DFT results

| compound | symmetry | system | functional | remark | result | experiment |
|---|---|---|---|---|---|---|
| Ba2LaRuO6 (barium lanthanum ruthenium oxide) | R-3, #148 | - | HISS | not the ground state | computed max. energy gap near E_F 3.271 eV; computed E_LUMO − E_HOMO 3.271 eV; largest atomic spin magnetic moment 2.017 Bohr magnetons | Ba2LaRuO6 (P-1): ordered moment = 1.96 μB (powder, for Ru, neutron diffraction) |
| baddeleyite (ZrO2) | - | In_Zr center, substituted fraction x = 1/16 | r2SCAN+D3(BJ)-ATM | - | computed max. energy gap near E_F 4.027 eV; computed E_LUMO − E_HOMO 0.000 eV | undoped ZrO2 (P21/c): band gap = 5.5 eV |
| intermetallic Ag2CuAl2 | Imm2, #44 | Ag_Al^{×} center (next to 2 Ag, 6 Al and 4 Cu), 35-atom supercell | r²SCAN | - | near-Fermi-level density of states (DOS, window half-width ≈ 0.4 eV) 0.277 states/eV per atom | - |
| Sr4In8O15N | Pm | - | GGA-PBEsol | - | largest atomic spin magnetic moment 0.668 Bohr magnetons | - |
| ordered BiSbS1.5Te1.5 | P2/m, #10 | - | rVV10 | - | volume 30.9 Å3/atom | - |
| ordered GaAs0.6Sb0.4 | I-4m2, #119 | Ga_As^{×} center (site 1 of 2), 30-atom supercell | HSE | - | computed max. energy gap near E_F 0.550 eV; computed E_LUMO − E_HOMO 0.000 eV | GaAs0.6Sb0.4 (alloy, F-43m): band gap = 0.95 eV (298 K, E0 transition; flash-evaporated films and bulk samples, optical measurement) |
| C1 Hf5 N4 | I4/mmm, #139 | (001) face, t_film = 11.3 Å | r²SCAN | - | mean nearest-neighbor separation 2.214 Å; vertical distance between the film's topmost and bottommost nuclei 9.208 Å; shortest interatomic distance 2.136 Å | - |
| Co2Ni2GeSi3 | Pm | neutral Si vacancy (next to 4 Co, 2 Ni and 2 Si), 32-atom cell | r²SCAN | - | average outward relaxation of the first-neighbor shell around the defect 0.044 Å; largest displacement magnitude among host-lattice atoms 0.176 Å | - |
| RuAsP | P2/m | Sn substituting for As, 1 in 8 | PET-OMat-S (machine-learned potential) | - | ΔE_sub 1.32 eV | - |
| zinc-blende GaP | F-43m | Se substituting for Ga, 6.25% Se | r²SCAN | - | net spin magnetic moment per cell 1 Bohr magnetons; largest atomic spin magnetic moment 0.311 Bohr magnetons | - |
| ScMoO2 (scandium molybdenum oxide) | R-3m, #166 | (10-10) face, t_film = 3.5 Å | GGA-PBEsol | - | mean nearest-neighbor separation 1.926 Å; vertical distance between the film's topmost and bottommost nuclei 2.933 Å; shortest interatomic distance 1.822 Å | - |
| BaCuCrTe3 (barium copper chromium telluride) | P21/m, #11 | (010) face, t_film = 8.4 Å | r²SCAN | - | largest atomic spin magnetic moment 3.441 Bohr magnetons | - |
| InAlTe3 | Cc | (010) surface, 19.3 Å film | GGA-PBEsol | - | surface energy σ 0.36 J m⁻² | - |
| intermetallic Nb2Ta3Al | R-3m, #166 | - | PET-MAD-S 1.6 (machine-learned potential) | - | elastic stiffness constant C44 74.15 GPa; ω_max(Γ) of the simulation cell 455.9 cm^-1; Poisson's ratio (Voigt–Reuss–Hill average) 0.305; polycrystalline longitudinal sound velocity 4.734 km s⁻¹; aggregate shear-wave velocity V_S 2.507 km s⁻¹; Θ_D (elastic) 317.0 K | - |
| Hf2Ti5N7 | R-3m | Pb substituting for Ti (site 3 of 3), 20% Pb | HSE | - | near-Fermi-level density of states (DOS, window half-width ≈ 0.4 eV) 0.199 states/eV per atom | - |
| intermetallic Pd3In | Pm-3m, #221 | Ge_In center, substituted fraction x = 1/8 | r²SCAN | - | a-axis lattice constant 3.987 Å; ⟨d_NN⟩ (dopant site, 12-fold coordination) 2.776 Å; relative change in volume per atom -0.928 % | - |
| ordered In0.2Al0.8N | I-4, #82 | - | r2SCAN+SOC | - | conduction-band effective mass 0.28 mₑ | - |
| Nb12Ga6BC5 | P-31m | - | BEEF-vdW | - | near-Fermi-level density of states (DOS, window half-width ≈ 0.4 eV) 0.412 states/eV per atom | - |
| InB2P2As | P3m1 | (11-20) surface, 3.5 Å film | r2SCAN+SOC | doubtful: it includes the strain energy of another functional's geometry | surface energy σ 0.37 J m⁻² | - |
| intermetallic HfPtAl | P-62c, #190 | Zr_Hf center, substituted fraction x = 1/12 | r²SCAN | - | near-Fermi-level density of states (DOS, window half-width ≈ 0.4 eV) 0.367 states/eV per atom | - |
| Pt8Ag | P-31m | (0001) surface, 13.6 Å film | HSE | doubtful: it includes the strain energy of another functional's geometry | surface energy σ 1.54 J m⁻² | - |
| intermetallic LaGaAl3 | I4mm, #107 | (100) face, t_film = 4.3 Å | BEEF-vdW | - | electron work function 4.25 eV | - |
| BaHf4S8 (barium hafnium sulfide) | R-3m, #166 | V_S^{×} center (site 2 of 2), 26-atom supercell | r2SCAN+SOC | - | near-Fermi-level density of states (DOS, window half-width ≈ 0.4 eV) 0.372 states/eV per atom | - |
| SrAuP | P-6m2 | Ag substituting for Au, 25% Ag | r²SCAN | - | near-Fermi-level density of states (DOS, window half-width ≈ 0.4 eV) 0.203 states/eV per atom | - |